Calculations on Cr3CsO8 (C2/m) with r2SCAN yield a maximum magnetic moment on an individual atom of 2.23 μ_B, a Js of 0.00 T and a ferromagnetic stabilization energy relative to the lowest competing magnetic order of -14 meV per magnetic atom.

Calculations on Y2LiC (P-3m1) with r2SCAN yield a maximum magnetic moment on an individual atom of 0.05 μ_B, a Js of 0.05 T, a spin polarization ratio at the Fermi energy (absolute value) of 0.0 % and a ferromagnetic stabilization energy relative to the lowest competing magnetic order of 11.8 meV per magnetic atom.

With r2SCAN, we obtain for Mo2KOF5 (I222) a maximum magnetic moment on an individual atom of 1.36 μ_B, a Js of 0.00 T and a ferromagnetic stabilization energy relative to the lowest competing magnetic order of -276 meV per magnetic atom.

With r2SCAN+rVV10, we obtain for ReRb2Cl6 (Fm-3m) a maximum magnetic moment on an individual atom of 1.82 μ_B, a Js of 0.00 T and a ferromagnetic stabilization energy relative to the lowest competing magnetic order of -13 meV per magnetic atom.

Calculations on SnMnMg (P4/nmm) with r2SCAN yield a maximum magnetic moment on an individual atom of 3.88 μ_B, a Js of 0.00 T, a spin polarization ratio at the Fermi energy (absolute value) of 0.0 % and a ferromagnetic stabilization energy relative to the lowest competing magnetic order of -34 meV per magnetic atom.

Calculations on Cr2BaAs2 (I4/mmm) with PBE yield a maximum magnetic moment on an individual atom of 2.54 μ_B, a Js of 0.00 T, a spin polarization ratio at the Fermi energy (absolute value) of 0.0 % and a ferromagnetic stabilization energy relative to the lowest competing magnetic order of -121 meV per magnetic atom. Measurements on Cr2BaAs2 (I4/mmm) find an ordered moment of 1.88 μB (ThCr2Si2 type tetragonal, for Cr, 2 K, powder neutron diffraction).

With PBE, we obtain for CrKI3 (Pnma) a maximum magnetic moment on an individual atom of 3.74 μ_B, a Js of 0.26 T, a spin polarization ratio at the Fermi energy (absolute value) of 100 % and a ferromagnetic stabilization energy relative to the lowest competing magnetic order of 33 meV per magnetic atom.

Calculations on Fe2GeSe5 (C2) with BEEF-vdW yield a maximum magnetic moment on an individual atom of 3.12 μ_B, a Js of 0.00 T and a ferromagnetic stabilization energy relative to the lowest competing magnetic order of -415 meV per magnetic atom.